Computed values

When a free-standing 2D crystal of antimony triselenide (Sb2Se3) is calculated with HSE06, the calculated max. energy gap near EF is 1.293 eV and the calculated occupied-unoccupied gap is 1.293 eV. When the neutral Se_S defect (site 3 of 4) in HfSSe in Pm, monoclinic (24-atom host supercell) is calculated with HSE06@PBE, the calculated max. energy gap near EF is 0.998 eV and the calculated occupied-unoccupied gap is 0.998 eV. Measurements on CoSi (P213) find a work function of 4.87 eV (polycrystal). When the (001) surface of B20 CoSi in P213 (4.4 Å film) is calculated with PBEsol, the vacuum work function is 4.72 eV. We ran PBEsol on a (11-20)-oriented PdTeSe surface in P3m1, trigonal (film thickness 5.9 Å) and found that its surface energy γ is 0.73 J/m2. We ran r2SCAN on a neutral Ag interstitial in LiAg3 in P63/mmc (under +3% of biaxial strain in the (0001) plane, 24-atom cell, Ag-rich) (remark: doubtful: it includes the strain energy of another functional's geometry) and found that its formation enthalpy is 1.65 eV. We ran GFN1-xTB (tight binding) on Si4Ge3C in P-43m and found that its DOS near EF (about ±0.4 eV) is 0.161 states/eV per atom. When a (010)-oriented MnP-type nickel germanide surface (film thickness 5.1 Å) is calculated with LDA, the DOS near EF (about ±0.2 eV) is 0.461 states/eV per atom. When ordered Hf0.5Zr0.5Se2 in I-4m2, tetragonal is calculated with PET-OMat-S (machine-learned potential), the ΔEf is -1.19 eV atom⁻¹. When a free-standing 2D crystal of ordered PtS0.5Te0.5 in R3m, rhombohedral (number of layers: 1) is calculated with PBE+D3(BJ), the DOS near EF (about ±0.2 eV) is 0.570 states/eV per atom. When scandium tantalate (ScTaO4) in I41md, tetragonal is calculated with MACE-MPA-0 (machine-learned potential), the incompressibility is 192 GPa. We ran LDA on a (110)-oriented zinc blende aluminum phosphide surface in F-43m, cubic (film thickness 3.8 Å) and found that its avg. NN distance rNN is 2.276 Å, its extent of the slab's atomic coordinates along the surface normal is 2.281 Å and its shortest interatomic distance is 2.276 Å. We ran PBE on ordered MgS0.5Se0.5 in P3m1, trigonal and found that its cell volume per atom is 24.9 A^3/atom. We ran PBE on the neutral v_Zn defect (site 5 of 5) in zinc sulphide (ZnS) in Cm, monoclinic (30-atom host supercell) (remark: doubtful) and found that its total spin magnetic moment of the cell is 0.461 μB and its largest local spin magnetic moment μ_spin is 0.071 μB. When a (110)-oriented WGeSi surface in I4mm, tetragonal (film thickness 4.6 Å) is calculated with PBE, the avg. NN distance rNN is 2.540 Å, the extent of the slab's atomic coordinates along the surface normal is 3.044 Å and the shortest interatomic distance is 2.485 Å. When a (001)-oriented silicon-I surface (5.4 Å layer with hydrogen surface passivation) is calculated with PBEsol, the distance between the slab's top and bottom atomic planes, not counting H is 4.026 Å and the d_min (non-H atoms only) is 2.341 Å. When the (100) surface of LaRu2As2 in I4/mmm (6.3 Å film) is calculated with r2SCAN, the vacuum work function is 4.05 eV. When Pt4NiPdSi3 in Pm, monoclinic is calculated with AM05, the calculated band-gap energy is 0.00 eV. When the (10-10) surface of palladium ditelluride (PdTe2) in P-3m1, trigonal (film thickness 14.2 Å) is calculated with WC, the vacuum work function is 4.76 eV. We ran PBE0@PBE on a (001)-oriented wolframite indium niobate surface (film thickness 7.8 Å) and found that its calculated band-gap energy is 5.03 eV. In the lab, SnO (P4/nmm) shows a volume of 17.48 Å³/atom (diffraction). When alpha-SnO in P4/nmm is calculated with LDA, the cell volume per atom is 16.7 A^3/atom. We ran PBE on the neutral v_Fe defect in FePtNi6 in P4/mmm, tetragonal (32-atom supercell, referenced to the pure elements) and found that its formation enthalpy is 1.83 eV. We ran PBE+D4 on the (100) surface of Sb2BiBrI2 in P21 (8.7 Å film) (remark: doubtful: it includes the strain energy of another functional's geometry) and found that its surface energy γ is 0.20 J/m2. When the (11-20) surface of InGa2AsSb2 in P3m1 (8.8 Å film) is calculated with PBEsol+D3(BJ) (remark: doubtful: it includes the strain energy of another functional's geometry), the surface energy γ is 0.67 J/m2. When a free-standing 2D crystal of 3R-MoSSe (3-layer stack) is calculated with r2SCAN+rVV10 (remark: doubtful), the valence band maximum below the vacuum level is 4.16 eV.